Simulation summary

DFT (r2SCAN) run on Nb2PtPd3 (Pmm2) finished: cell length a = 2.825 Å, unit-cell parameter b = 3.938 Å, length of lattice vector c = 8.445 Å, D_calc = 12.38 g/cm³, mean distance to the closest neighbouring atom = 2.788 Å, shortest Pt–neighbor distance in the first coordination shell = 2.789 Å
DFT (PBEsol) run on MgSc2S4 thiospinel finished: cell length a = 10.58 Å, D_calc = 2.717 g/cm³, mean distance to the closest neighbouring atom = 2.474 Å, shortest Sc–neighbor distance in the first coordination shell = 2.564 Å, distance from Sc to its farthest first-shell neighbor = 2.564 Å; vs measured: a = 10.627 Å (diffraction)
DFT (r2SCAN) run on In7N3Sb2As2 (P1), at 0.5 GPa finished: cell length a = 6.961 Å, unit-cell parameter b = 6.975 Å, length of lattice vector c = 6.999 Å, D_calc = 6.344 g/cm³, mean distance to the closest neighbouring atom = 2.368 Å, shortest In–neighbor distance in the first coordination shell = 2.203 Å
DFT (r2SCAN) run on MgHg5S2Te4 (P3m1) finished: cell length a = 4.492 Å, length of lattice vector c = 21.96 Å, D_calc = 6.932 g/cm³, mean distance to the closest neighbouring atom = 2.711 Å, shortest Te–neighbor distance in the first coordination shell = 2.765 Å, distance from Te to its farthest first-shell neighbor = 2.858 Å
DFT (r2SCAN) run on Hf2NbC2N (Imm2) finished: cell length a = 3.229 Å, unit-cell parameter b = 4.524 Å, length of lattice vector c = 9.703 Å, D_calc = 11.43 g/cm³, mean distance to the closest neighbouring atom = 2.253 Å
DFT (r2SCAN) run on Ta8Co3NiAl12 (R-3m), 10 GPa finished: cell length a = 9.963 Å, length of lattice vector c = 11.61 Å, D_calc = 10.02 g/cm³, mean distance to the closest neighbouring atom = 2.548 Å, shortest Al–neighbor distance in the first coordination shell = 2.402 Å, distance from Al to its farthest first-shell neighbor = 2.878 Å
DFT (PBEsol) run on Co6PtNi (C2/m), uniaxially strained by -2.4% along [100] finished: cell length a = 7.702 Å, unit-cell parameter b = 3.585 Å, length of lattice vector c = 7.127 Å, D_calc = 11.46 g/cm³, mean distance to the closest neighbouring atom = 2.417 Å, shortest Ni–neighbor distance in the first coordination shell = 2.418 Å
HSE06+D3 run on N3Cl (Cmc21), at 4 GPa finished: cell length a = 5.314 Å, unit-cell parameter b = 11.21 Å, length of lattice vector c = 3.856 Å, D_calc = 2.240 g/cm³, mean distance to the closest neighbouring atom = 1.301 Å, shortest Cl–neighbor distance in the first coordination shell = 1.713 Å
HSE06+D3 run on alpha-CF4 (C2/c) finished: cell length a = 8.475 Å, unit-cell parameter b = 4.284 Å, length of lattice vector c = 8.363 Å, D_calc = 2.212 g/cm³, mean distance to the closest neighbouring atom = 1.325 Å, conventional unit-cell parameter β = 119.5 degrees; vs measured: a = 8.435, b = 4.32, c = 8.48 Å (diffraction, on the paper's own axes)
DFT (PBEsol) run on Ti2Cu3 (I4/mmm), +0.5% (001) biaxial strain finished: cell length a = 3.106 Å, length of lattice vector c = 13.90 Å, D_calc = 7.092 g/cm³, mean distance to the closest neighbouring atom = 2.578 Å, shortest Cu–neighbor distance in the first coordination shell = 2.524 Å, distance from Cu to its farthest first-shell neighbor = 3.106 Å; vs measured: unstrained Ti2Cu3 (I4/mmm): a = 3.13, c = 13.95 Å
r2SCAN+D3(BJ) run on C10H6Cl2CuI4N2 (P-1) finished: cell length a = 6.599 Å, unit-cell parameter b = 8.433 Å, length of lattice vector c = 8.864 Å, D_calc = 2.994 g/cm³, mean distance to the closest neighbouring atom = 1.440 Å; vs measured: a = 6.679, b = 8.508, c = 8.869 Å (single crystal, 293 K, single-crystal X-ray diffraction, on the paper's own axes)
r2SCAN+rVV10 run on SnGeSe2 (Pm), +0.75% uniaxial strain along [010] finished: cell length a = 9.037 Å, unit-cell parameter b = 3.999 Å, length of lattice vector c = 11.31 Å, D_calc = 5.675 g/cm³, mean distance to the closest neighbouring atom = 2.630 Å, shortest Se–neighbor distance in the first coordination shell = 2.539 Å
DFT (PBEsol) run on CoAg (R-3m), magnetic moments reversed on every other (0001) plane finished: cell length a = 2.673 Å, length of lattice vector c = 13.32 Å, D_calc = 10.08 g/cm³, mean distance to the closest neighbouring atom = 2.673 Å
DFT (r2SCAN) run on SC16 GaAs, uniaxially strained by -1.5% along [111] finished: cell length a = 6.941 Å, D_calc = 5.746 g/cm³, mean distance to the closest neighbouring atom = 2.411 Å, shortest As–neighbor distance in the first coordination shell = 2.406 Å, distance from As to its farthest first-shell neighbor = 2.511 Å, mean transverse strain ε_trans = 0.315 %; vs measured: unstrained GaAs (cubic, F-43m): density 5.3 g/cm³ (single crystal)
hybrid DFT (HSE06) run on SnCd3STe3 (P3m1) finished: cell length a = 4.721 Å, length of lattice vector c = 14.11 Å, D_calc = 5.310 g/cm³, mean distance to the closest neighbouring atom = 2.770 Å, shortest S–neighbor distance in the first coordination shell = 2.560 Å, distance from S to its farthest first-shell neighbor = 2.730 Å
DFT (r2SCAN) run on ZrTa5B6 (C2/m), -2% (001) biaxial strain finished: cell length a = 10.66 Å, unit-cell parameter b = 3.209 Å, length of lattice vector c = 9.289 Å, D_calc = 12.13 g/cm³, mean distance to the closest neighbouring atom = 2.272 Å, shortest Ta–neighbor distance in the first coordination shell = 2.254 Å
DFT (r2SCAN) run on MgZrSc5Sn (Amm2) finished: cell length a = 5.195 Å, unit-cell parameter b = 6.431 Å, length of lattice vector c = 11.11 Å, D_calc = 4.109 g/cm³, mean distance to the closest neighbouring atom = 3.155 Å
hybrid DFT (HSE06) run on ZnInGaSe3Te (P1), uniaxially strained by +1.2% along [100] finished: cell length a = 5.959 Å, unit-cell parameter b = 5.866 Å, length of lattice vector c = 6.889 Å, D_calc = 5.201 g/cm³, mean distance to the closest neighbouring atom = 2.489 Å, shortest Se–neighbor distance in the first coordination shell = 2.425 Å
r2SCAN+rVV10 run on SnZnSSe (P3m1) finished: cell length a = 3.858 Å, length of lattice vector c = 15.87 Å, D_calc = 4.791 g/cm³, mean distance to the closest neighbouring atom = 2.482 Å, shortest Se–neighbor distance in the first coordination shell = 2.697 Å, distance from Se to its farthest first-shell neighbor = 2.698 Å
DFT (PBEsol) run on Ti2FeIr2CuGa2 (P-4m2), P-4m2 configuration, 100% heteroatomic pairs finished: cell length a = 4.225 Å, length of lattice vector c = 6.043 Å, D_calc = 11.38 g/cm³, mean distance to the closest neighbouring atom = 2.583 Å
DFT (PBEsol) run on Y3Ni2MnAl3 (P-62m), -0.75% biaxial strain in the (0001) plane finished: cell length a = 6.866 Å, length of lattice vector c = 3.951 Å, D_calc = 5.353 g/cm³, mean distance to the closest neighbouring atom = 2.690 Å, shortest Mn–neighbor distance in the first coordination shell = 2.586 Å, distance from Mn to its farthest first-shell neighbor = 2.878 Å
DFT (r2SCAN) run on Ag3Cu3Sn2 (R3m), 6 GPa finished: cell length a = 4.460 Å, length of lattice vector c = 21.90 Å, D_calc = 9.925 g/cm³, mean distance to the closest neighbouring atom = 2.680 Å, shortest Ag–neighbor distance in the first coordination shell = 2.632 Å, distance from Ag to its farthest first-shell neighbor = 3.276 Å
DFT (PBEsol) run on Pd2AgSn (P4/mmm) finished: cell length a = 4.163 Å, length of lattice vector c = 3.773 Å, D_calc = 11.16 g/cm³, mean distance to the closest neighbouring atom = 2.809 Å
DFT (r2SCAN) run on Sc3NiZn2 (P-3m1), 9 GPa finished: cell length a = 4.496 Å, length of lattice vector c = 5.526 Å, D_calc = 5.568 g/cm³, mean distance to the closest neighbouring atom = 2.734 Å, shortest Zn–neighbor distance in the first coordination shell = 2.735 Å, distance from Zn to its farthest first-shell neighbor = 3.217 Å
DFT (PBEsol) run on Ba4AlInSn2As2 (Pm) finished: cell length a = 8.018 Å, unit-cell parameter b = 4.675 Å, length of lattice vector c = 9.794 Å, D_calc = 5.069 g/cm³, mean distance to the closest neighbouring atom = 2.812 Å, conventional unit-cell parameter β = 105.8 degrees
DFT (r2SCAN) run on cubic In2O3 finished: cell length a = 10.18 Å, D_calc = 6.995 g/cm³, mean distance to the closest neighbouring atom = 2.144 Å, shortest In–neighbor distance in the first coordination shell = 2.139 Å, distance from In to its farthest first-shell neighbor = 2.233 Å; vs measured: a = 10.121 Å (cubic bixbyite, single crystal, melt-grown), density 7.18 g/cm³ (bcc)
hybrid DFT (HSE06) run on Na2AlH5 (P4/mmm), +3.6% (110) biaxial strain finished: cell length a = 5.360 Å, length of lattice vector c = 3.517 Å, D_calc = 1.285 g/cm³, mean distance to the closest neighbouring atom = 1.936 Å, shortest H–neighbor distance in the first coordination shell = 1.718 Å, distance from H to its farthest first-shell neighbor = 1.758 Å
DFT (r2SCAN) run on Ni3AgSb2Bi (Cm), uniaxially strained by -0.75% along [001] finished: cell length a = 12.54 Å, unit-cell parameter b = 4.119 Å, length of lattice vector c = 5.004 Å, D_calc = 9.612 g/cm³, mean distance to the closest neighbouring atom = 2.551 Å, shortest Ag–neighbor distance in the first coordination shell = 2.678 Å
DFT (r2SCAN) run on LaIn2BiSe4 (P2/m), +2.4% biaxial strain in the (010) plane finished: cell length a = 7.666 Å, unit-cell parameter b = 4.261 Å, length of lattice vector c = 8.152 Å, D_calc = 5.873 g/cm³, mean distance to the closest neighbouring atom = 3.078 Å, shortest In–neighbor distance in the first coordination shell = 3.300 Å
hybrid DFT (HSE06) run on Rb2LiCrI6 (P-3m1) finished: cell length a = 8.113 Å, length of lattice vector c = 7.083 Å, D_calc = 4.077 g/cm³, mean distance to the closest neighbouring atom = 2.995 Å
DFT (r2SCAN) run on Cd4Pd2GaAl (P-6m2), -2.4% biaxial strain in the (0001) plane finished: cell length a = 4.295 Å, length of lattice vector c = 8.979 Å, D_calc = 8.788 g/cm³, mean distance to the closest neighbouring atom = 2.664 Å, shortest Pd–neighbor distance in the first coordination shell = 2.480 Å, distance from Pd to its farthest first-shell neighbor = 2.955 Å
hybrid DFT (HSE06) run on ordered Sn1.5Si1.5N4 (Pm) finished: cell length a = 8.184 Å, unit-cell parameter b = 3.140 Å, length of lattice vector c = 8.244 Å, D_calc = 4.965 g/cm³, mean distance to the closest neighbouring atom = 1.808 Å, conventional unit-cell parameter β = 119.3 degrees